Computed values

At the HSE06+D3 level, Ba₃Pb₅O₈ (space group #107) shows a mean atomic volume of 20.0 Å³ per atom.
According to MEAM (force field), Cr₅Co (space group #65) has a mean atomic volume of 11.6 Å³ per atom.
According to MACE-MPA-0 (machine-learned potential), PdAu₂Sn₄ (space group #12) has a mean atomic volume of 23.9 Å³ per atom.
According to GGA-PBEsol, GaIn₃SbP₂As (space group #8) has a mean atomic volume of 26.8 Å³ per atom.
At the GGA-PBEsol level, ilmenite-type ZnSnO3 (space group R-3) shows a mean atomic volume of 11.4 Å³ per atom.
At the MACE-MPA-0 (machine-learned potential) level, Y5Ag (space group P4/mmm) shows a mean atomic volume of 29.9 Å³ per atom.
At the r2SCAN+rVV10 level, Ni2PdSn4 (space group C2/m) shows a mean atomic volume of 18.8 Å³ per atom.
At the GFN1-xTB (tight binding) level, Cu₂ICl (space group #115) shows a mean atomic volume of 25.1 Å³ per atom.
At the r²SCAN level, BaSn₂Ge₂ (space group #139) shows a mean atomic volume of 28.6 Å³ per atom.
At the GGA-PBEsol level, Nb₅Fe (space group #65) shows a mean atomic volume of 16.2 Å³ per atom.
At the PET-MAD-S 1.6 (machine-learned potential) level, Y₅Sn₃ (space group #140) shows a mean atomic volume of 27.9 Å³ per atom. In experiments on Y5Sn3 (P63/mcm), the volume is 28.03 Å³/atom (diffraction).
At the PET-OMat-S (machine-learned potential) level, Al₁₀As₃P₅Sb₂ (space group #6) shows a mean atomic volume of 18.5 Å³ per atom.
According to HSE, BaCF (space group #12) has a mean atomic volume of 21.5 Å³ per atom.
At the HSE level, BaAu2SiSe4 (space group I222) shows a mean atomic volume of 28.1 Å³ per atom.
At the PET-OMAD-S (machine-learned potential) level, HfScZr₆Sb₄P₄ (space group #8) shows a mean atomic volume of 20.5 Å³ per atom.
At the PET-MAD-S 1.6 (machine-learned potential) level, In₃GaSb₄ (space group #38) shows a mean atomic volume of 35.3 Å³ per atom.